First-principles data

CaGaPO (P3m1)
functional: DFT-PBEsol
atomic volume: 17.5 Å³/atom

InGeTe2 (R-3m)
functional: optB88-vdW
atomic volume: 29.3 Å³/atom

BaAg2SiS3Se (P1)
functional: TM
atomic volume: 23.2 Å³/atom

LiHfRhPb (F-43m)
functional: DFT-PBEsol
atomic volume: 16.8 Å³/atom

RbTcF6 (Fm-3m), +3% biaxial strain in the (110) plane
functional: DFT-PBEsol
atomic volume: 26.1 Å³/atom

K2SF6 (Fm-3m)
functional: WC
atomic volume: 15.6 Å³/atom

Si4C3Ge (P-43m), +1% biaxial strain in the (001) plane
functional: DFT-PBEsol
atomic volume: 12.7 Å³/atom

Ba2RuRhSn2 (P-4m2)
functional: PET-MAD-S 1.6 (machine-learned potential)
atomic volume: 28.7 Å³/atom

zincblende gallium(III) nitride, +3% biaxial strain in the (110) plane
functional: LAK
atomic volume: 12.3 Å³/atom
experiment: unstrained GaN (P63mc): volume 11.52 Å³/atom (diffraction)

MgY2ScN (P4/mmm)
functional: HSE12s
atomic volume: 21.5 Å³/atom

K2Ca2IBr5 (Amm2)
functional: PET-OMat-S+D3(BJ) (machine-learned potential)
atomic volume: 32.9 Å³/atom

Sn2Se2S (Pm)
functional: rVV10
atomic volume: 26.1 Å³/atom

Mg5In (P-62m)
functional: optB86b-vdW
atomic volume: 22.6 Å³/atom

InAlSe2Te (Cm), +0.8% biaxial strain in the (001) plane
functional: r2SCAN+D3(BJ)
atomic volume: 26.3 Å³/atom

HfTa2VC2 (Pm)
functional: DFT-r2SCAN
atomic volume: 13.7 Å³/atom

Ti2Pd2NiCuZn2 (P-4m2)
functional: DFT-r2SCAN
atomic volume: 13.8 Å³/atom